Computed values

Compound; Space group; Case; Theory; Result; experimental value
TaNbO4; P-421m; -; DFT-PBE; "lattice constant a 4.966 Å; lattice constant c 5.836 Å; density 7.795 g/cm³; mean distance to the nearest neighbour 2.028 Å; shortest distance from Ta to its first shell of neighbours 2.026 Å; longest distance from Ta to its first shell of neighbours 2.070 Å"; -
Si5C3Ge2; R3m; -; DFT-PBE; "lattice constant a 3.286 Å; lattice constant c 44.53 Å; density 3.849 g/cm³; mean distance to the nearest neighbour 2.002 Å; shortest distance from C to its first shell of neighbours 1.898 Å; longest distance from C to its first shell of neighbours 1.981 Å"; -
thortveitite-type In2Ge2O7; -; -; DFT-PBEsol; "lattice constant a 6.658 Å; lattice constant b 8.869 Å; lattice constant c 4.961 Å; density 5.645 g/cm³; mean distance to the nearest neighbour 1.823 Å; β of the conventional cell 102.1 °"; a = 6.647, b = 8.773, c = 4.918 Å (300 K, X-ray diffraction, on the paper's own axes)
WMo3C4; Imm2; -; DFT-PBEsol; "lattice constant a 2.893 Å; lattice constant b 11.24 Å; lattice constant c 5.013 Å; density 10.59 g/cm³; mean distance to the nearest neighbour 2.181 Å; shortest distance from C to its first shell of neighbours 2.178 Å"; -
PdNi; R-3m; (0001) biaxial strain, ε = +1.5%; DFT-PBE; "lattice constant a 2.739 Å; lattice constant c 12.57 Å; density 10.07 g/cm³; mean distance to the nearest neighbour 2.625 Å; shortest distance from Pd to its first shell of neighbours 2.625 Å; longest distance from Pd to its first shell of neighbours 2.739 Å"; -
W2MoReS8; P3m1; (11-20) biaxial strain, ε = -0.8%; PBE+D3(BJ); "lattice constant a 3.131 Å; lattice constant c 23.86 Å; density 7.395 g/cm³; mean distance to the nearest neighbour 2.396 Å; shortest distance from Re to its first shell of neighbours 2.390 Å; longest distance from Re to its first shell of neighbours 2.399 Å"; -
Ge2Bi2Te5; Cm; -; DFT-PBEsol; "lattice constant a 13.55 Å; lattice constant b 6.098 Å; lattice constant c 9.565 Å; density 7.074 g/cm³; mean distance to the nearest neighbour 2.870 Å; β of the conventional cell 134.5 °"; Ge2Bi2Te5 (trigonal, P-3m1): density = 7.244 g/cm³ (calculated from lattice parameters)
β-TaNO; -; -2.4% [001] uniaxial strain; DFT-PBE; "lattice constant a 5.023 Å; lattice constant b 5.098 Å; lattice constant c 5.096 Å; density 10.89 g/cm³; mean distance to the nearest neighbour 2.038 Å; shortest distance from N to its first shell of neighbours 2.061 Å"; TaNO (baddeleyite (monoclinic), P21/c): a = 4.967, b = 5.035, c = 5.183 Å (300 K, powder XRD, on the paper's own axes)